Simulation summary

1. C4MoSi2V (space group P3m1), with the lattice vectors of WMoSi2C4: HSE06 calculated electronic band gap 0.00 eV
2. AlCo3Ge2 (space group P6/mmm): PBEsol+DMFT max. long-lived d moment (PM state) 0.207 μ_B, max. d-shell μ_inst 1.369 μ_B, mass enhancement factor 1.405
3. Al2In5P7 (space group R3m): PET-OMat-S (machine-learned potential) B0 64 GPa
4. Pb5S2SnTe4 (space group Pm), ε_biax = -3.6% in the (100) plane, all other strains zero: r2SCAN+rVV10 strain energy 28.10 meV atom⁻¹, average in-plane normal stress (+ tensile, − compressive) -4.580 GPa
5. CuInNiZr (space group F-43m): r²SCAN ΔEf -0.38 eV/atom
6. BiLi2Rb4Sb (space group Amm2), -3% [001] uniaxial strain: PET-OMat-S (machine-learned potential) V/N 41.0 A^3/atom
7. B2NbTa (space group Pmc21): r2SCAN+SOC V/N 11.3 A^3/atom
8. CsCl-type AlNi, +1% [110] uniaxial strain: HSE06 (remark: without LO-TO splitting) highest-frequency Γ mode without LO–TO splitting 295 cm-1
9. AsCu3Se4 (space group P-43m), at a pressure of 0.5 GPa: mBEEF V/N 21.4 A^3/atom
10. MgPb5Te7Zn (space group R3m), with the lattice vectors of MgCd5ZnTe7: HSE06 calculated Eg^dir 0.973 eV
11. CsK3H4 (space group I4/mmm): r²SCAN mh* (harmonic average over directions) 0.951 mₑ
12. Se4TiZr (space group P2/m), (100)-plane biaxial strain: -1.5%: rVV10 V/N 23.8 A^3/atom [experimental value: unstrained Se4TiZr (P2/m): volume 23.13 Å³/atom (diffraction)]